DFT results

| Crystal | Space group | System | Theory | Remark | Result | measured |
|---|---|---|---|---|---|---|
| Li2PbI4 | C2/m | - | r2SCAN | - | formation energy per atom -1.24 eV/atom | - |
| YLuInO2 | I4mm | - | optPBE-vdW | - | V/N 20.4 Å^3/atom | - |
| Hf2RhAu3 | P4mm | +1% axial strain along [110] at fixed cross-section | SevenNet-0 (machine-learned potential) | without LO-TO splitting | highest optical phonon frequency at Γ 157 1/cm | - |
| In2Al4P5As | P3m1 | - | PBEsol | - | bulk modulus B 77 GPa | - |
| ordered ZnGePSb0.5As0.5 | P1 | ε_biax = +2.4% in the (001) plane, all other strains zero | r2SCAN | without LO-TO splitting | highest optical phonon frequency at Γ 342 1/cm | - |
| CaZnSn | P63/mmc | - | optB88-vdW | - | electronic DOS in a window of about ±0.2 eV centered on the Fermi energy 0.197 states/eV per atom | - |
| Fe2Co2Al | R-3m | - | r2SCAN+rVV10 | - | formation energy per atom -0.29 eV/atom | - |
| copper(I) tetracyanoborate | P-43m | - | r2SCAN | - | formation energy per atom 0.17 eV/atom | - |
| LaRhSi | P4/nmm | on the lattice of CaRhSi | HSE06 | - | lowest optical phonon frequency at Γ (imaginary shown as negative) 101.2 1/cm | - |
| Hf3C | Immm | - | r2SCAN | - | lowest optical phonon frequency at Γ (imaginary shown as negative) 110.1 1/cm | - |
| YNbSe4 | C2/c | - | PBEsol | - | Debye temperature from elastic wave velocities 251.3 K | - |
| MgGeP2O8 | C2/m | -2% [001] uniaxial strain | LDA | - | strain energy E_s 1.642 meV atom⁻¹; stress along the uniaxial loading direction (positive for tension) -2.654 GPa | - |
| ordered LiMg0.5Zn0.5H3 | R3 | - | LDA | - | average high-frequency dielectric constant 5.207; static refractive index n(0) averaged over directions 2.282; birefringence Δn (n_e − n_o) 0.043 | - |
| K2MgH3F | Immm | -1% biaxial strain in the (001) plane | r2SCAN+D3(BJ) | - | lowest optical phonon frequency at Γ (imaginary shown as negative) 118.5 1/cm; average high-frequency dielectric constant 2.644; static refractive index n(0) averaged over directions 1.626 | - |
| Nb2Mo4IrPt | Pmmm | - | r2SCAN | - | electronic DOS in a window of about ±0.2 eV centered on the Fermi energy 1.079 states/eV per atom | - |
| NaLiH4O2BrI | Pm | at p = 8 GPa | PBEsol | - | V/N 12.1 Å^3/atom | - |
| In2GaAlAs4 | Amm2 | - | HISS+SOC | - | calculated energy gap 1.17 eV | - |
| RbAgPbF6 | P312 | - | PBEsol | doubtful | low-frequency dielectric constant 6.2 | - |
| AuAlTe2 | I-42d | - | rev-vdW-DF2 | - | V/N 30.8 Å^3/atom | - |
| Lu4N2O3 | C2/m | - | PBEsol | - | low-frequency dielectric constant 20.1 | - |
| In6N3PAs2 | P31m | at p = 2 GPa | PBEsol | - | lowest optical phonon frequency at Γ (imaginary shown as negative) 46.97 1/cm | - |
| ZrMoNi2Ge4 | P4mm | - | r2SCAN | - | density 8.174 g/cm³; mean distance to the closest neighbouring atom 2.514 Å; unit-cell edge length a 3.681 Å; c-axis lattice parameter 8.925 Å; ⟨d_NN⟩ (Mo site, 12-fold coordination) 2.796 Å | - |
| rock-salt scandium mononitride | - | - | PBEsol | - | V/N 11.1 Å^3/atom | volume = 11.39 Å³/atom (diffraction) |
| TaRu3Si2 | P4/mmm | - | LDA | - | electronic DOS in a window of about ±0.2 eV centered on the Fermi energy 0.562 states/eV per atom | - |